Calculations on the yttrium scandium aluminum nitride YSc₂Al₂N₅ [C2/m] with PBE yield an a-axis lattice constant of 10.38 Å, a lattice parameter b of 3.113 Å, a unit-cell parameter c of 7.732 Å, a ρ_calc of 4.549 g cm⁻³, an average nearest-neighbor distance ⟨dNN⟩ of 2.143 Å and an angle between the a and c axes of the conventional cell of 117.7 deg.
Calculations on an As substitutional on Se (next to 3 Sb) in a sheet of BiSbSe₃ (on 1 of 21 sublattice sites) with PBEsol yield an a-axis lattice constant of 4.042 Å, a thickness t measured between outermost atomic centres of 7.062 Å, a mean distance between the dopant and its 3 nearest neighbours of 2.732 Å and a relative change in area per atom of -0.660 %.
Calculations on a Sb substitutional on Se (site 2 of 3) in W₂Se₃Te [P3m1] (doped with 8.33% antimony) with PBE+D3(BJ) yield an a-axis lattice constant of 3.333 Å, a unit-cell parameter c of 13.07 Å, a mean distance between the dopant and its 3 nearest neighbours of 2.743 Å and a ΔV_atom/V_atom of 0.672 %.
Calculations on AgCaPO₄ [Cmcm] with PBEsol yield an a-axis lattice constant of 5.639 Å, a lattice parameter b of 9.131 Å and a unit-cell parameter c of 6.899 Å.
Calculations on a Bi substitutional on Co in magnesium cobalt oxide MgCoO₂ [R3̄m] (doped with 14.3% bismuth) with PBEsol yield an a-axis lattice constant of 2.991 Å, a unit-cell parameter c of 15.17 Å, a mean distance between the dopant and its 6 nearest neighbours of 2.300 Å and a ΔV_atom/V_atom of 6.969 %.
As measured, NiAs (P63/mmc) has a = 3.6, c = 5 Å (NiAs type) and a density of 7.57 g/cm³ (hexagonal). With PBE, we obtain for nickeline (NiAs) an a-axis lattice constant of 3.658 Å, a unit-cell parameter c of 5.041 Å, a ρ_calc of 7.598 g cm⁻³, an average nearest-neighbor distance ⟨dNN⟩ of 2.459 Å and a shortest interatomic distance of 2.459 Å.
With PBE, we obtain for TiMoAl₄ intermetallic [P2/m] an a-axis lattice constant of 6.409 Å, a lattice parameter b of 3.908 Å, a unit-cell parameter c of 7.830 Å, a ρ_calc of 4.479 g cm⁻³, an average nearest-neighbor distance ⟨dNN⟩ of 2.664 Å and an angle between the a and c axes of the conventional cell of 107.9 deg.
Measurements on Al6Mn (Cmcm) find a = 7.552, b = 6.498, c = 8.87 Å (on the paper's own axes). With PBEsol, we obtain for orthorhombic Al₆Mn an a-axis lattice constant of 7.486 Å, a lattice parameter b of 6.421 Å and a unit-cell parameter c of 8.750 Å.